Task: estimate the HISS result for In3P2N [Imm2].
Answer: computed energy band gap 0.64 eV

Q: What does DFT (PBEsol) give for Ge4AsP3 [I4mm, no. 107] (pressurized to 6 GPa)?
A: The lowest zone-centre optic mode frequency (negative when imaginary) is 71.90 cm^-1.

Q: What does DFT (r2SCAN) give for CdRb3H5 [I4/mcm, no. 140] (under biaxial strain of +1.6% in the (001) plane)?
A: The computed energy band gap is 3.59 eV.

Q: What does MACE-MPA-0 (machine-learned potential) give for In2Ga3P3Sb2 [R3m]?
A: The stiffness matrix element C44 is 19.82 GPa, the ν (Hill average) is 0.317, the HV (empirical estimate) is 3.414 GPa, the longitudinal acoustic velocity (polycrystalline average) is 4.173 km s⁻¹, the vt (polycrystal) is 2.160 km s⁻¹ and the Debye temperature from elastic constants is 241.3 K.

Task: estimate the DFT (PBEsol) result for Sr4SSe3 [P4/mmm, no. 123] (remark: doubtful).
Answer: effective mass of electrons 0.38 m_0

Q: What does rev-vdW-DF2 give for ZnCdMg2O4 [I-42m, no. 121] (under biaxial strain of +1.6% in the (001) plane)?
A: The computed Eg (direct) is 1.403 eV.

Task: estimate the DFT (PBEsol) result for CuYSe2 [P3m1, no. 156] (remark: without LO-TO splitting).
Answer: top zone-centre optical mode 223 cm^-1

Task: estimate the DD-PBE0 result for Zn2HgS3 [R3m, no. 160].
Answer: computed Eg (direct) 1.580 eV

Task: estimate the DFT (PBEsol) result for AgYO2 [P63/mmc, no. 194] (pressurized to 4 GPa).
Answer: volume per atom 15.6 Å3/atom

Q: What does DFT (r2SCAN) give for Rb4SeTe [P4/mmm, no. 123]?
A: The lowest zone-centre optic mode frequency (negative when imaginary) is 49.30 cm^-1, the directionally averaged lattice thermal conductivity κL at 300 K is 1.473 W/mK, the lattice contribution to the thermal conductivity normal to the c axis at 300 K is 1.506 W/mK, the lattice contribution to the c-axis thermal conductivity at 300 K is 1.408 W/mK and the average κL at 300 K (isotopically pure) is 1.480 W/mK.

Q: What does HSE06+D3 give for S [P3221] (-0.75% uniaxial strain along [0001])?
A: The lattice parameter a is 8.041 Å, the c lattice constant is 4.294 Å, the calculated density is 1.993 g cm⁻³, the mean NN distance is 2.038 Å, the minimum first-shell distance around S is 2.036 Å and the largest S–ligand distance in the first coordination shell is 2.041 Å.
Measurements on unstrained S (octahedral (orthorhombic), Fddd) find a density of 2.07 g/cm³ (273 K).

Task: estimate the PBEsol+DMFT result for RhTi3 [Fm-3m, no. 225] (remark: not the ground state).
Answer: long-time d-shell moment in the paramagnet (maximum over sites) 0.770 μB, instantaneous d-shell moment (maximum over sites) 1.812 μB and quasiparticle mass enhancement 1.468

Task: estimate the DFT (r2SCAN) result for B2PSb [R3m, no. 160] (pressurized to 12 GPa).
Answer: relative volume change -7.667 %

Task: estimate the DFT-LDA result for C [Fd-3m, no. 227].
Answer: relative permittivity εr (electronic contribution, averaged over directions) 5.793, isotropically averaged refractive index n(λ → ∞) 2.407 and birefringence Δn (ne − no) 0.000
Measurements on it find an electronic permittivity of 5.7 and a refractive index of 2.4 (diamond, visible). Measurements on C (graphite, P63/mmc) find a size of the birefringence of 0.5 (single crystal).

Task: estimate the DD-RSH-CAM result for RbIBr2 [R-3m, no. 166] (in the KIBr2 lattice).
Answer: computed Eg (direct) 4.832 eV

Q: What does PET-OMAD-S (machine-learned potential) give for HgCd2SeTe2 [Imm2, no. 44]?
A: The formation energy per atom is -0.33 eV atom⁻¹.

Q: What does DFT-LDA give for TiVC2 [P3m1] (on the lattice of TiSiC2)?
A: The electronic density of states near the Fermi level (within about 0.2 eV) is 0.555 states/eV per atom and the ⟨vF⟩ is 3.182 10⁵ m/s.

Q: What does DFT (PBEsol) give for Sc2HfTe4 [Cmmm] (+2% biaxial strain in the (001) plane, other dimensions held)?
A: The lowest zone-centre optic mode frequency (negative when imaginary) is 16.63 cm^-1.

Task: estimate the rSCAN result for Cu [Fm-3m].
Answer: electronic density of states near the Fermi level (within about 0.2 eV) 0.283 states/eV per atom and ⟨vF⟩ 11.54 10⁵ m/s

Q: What does DFT (r2SCAN) give for BaRbF3 [R3c, no. 161]?
A: The formation energy per atom is -3.58 eV atom⁻¹.

Q: What does DFT-LDA give for NbTaW4 [Cmmm]?
A: The electronic density of states near the Fermi level (within about 0.2 eV) is 0.395 states/eV per atom.

Q: What does MACE-MPA-0 (machine-learned potential) give for BaHgZn2Ga [Imm2] (at 2 GPa)?
A: The lowest zone-centre optic mode frequency (negative when imaginary) is 44.67 cm^-1.

Task: estimate the r2SCAN+rVV10 result for GeSi3 [P-6m2, no. 187].
Answer: volume per atom 20.6 Å3/atom

Q: What does DFT (PBEsol) give for HgCdSe2 [P3m1] (on the lattice of HgZnSe2)?
A: The computed energy band gap is 0.00 eV.

Task: estimate the DFT (r2SCAN) result for Al2Co5 [R-3m, no. 166] (remark: doubtful; without LO-TO splitting).
Answer: top zone-centre optical mode 388 cm^-1

Task: estimate the DFT-LDA result for CdMgSi2P4 [I-4, no. 82].
Answer: relative permittivity εr (electronic contribution, averaged over directions) 10.01 and isotropically averaged refractive index n(λ → ∞) 3.164

Task: estimate the optB88-vdW result for 3R-TaSe2.
Answer: volume per atom 22.6 Å3/atom
Measurements on TaSe2 (P63/mmc) find a volume of 21.58 Å³/atom (diffraction).

Q: What does DFT (r2SCAN) give for Zr3CN2 [Cm]?
A: The λ is 1.010 and the electronic mean free path at T = 300 K is 2.155 nm.

Q: What does DD-PBE0 give for CaSiO2S [P4mm, no. 99]?
A: The computed Eg (direct) is 3.063 eV.

Q: What does DFT (PBEsol) give for Ti3MgC [Pm-3m]?
A: The lowest zone-centre optic mode frequency (negative when imaginary) is 216.3 cm^-1.

Task: estimate the hybrid DFT (HSE06) result for WTiO5 [Amm2, no. 38].
Answer: formation energy per atom -2.46 eV atom⁻¹

Q: What does DFT (r2SCAN) give for Mg2PN3 [Cmc21, no. 36] (under biaxial strain of +1% in the (100) plane)?
A: The volume per atom is 10.9 Å3/atom.
In the lab, unstrained Mg2PN3 (Cmc21) shows a volume of 10.87 Å³/atom (diffraction).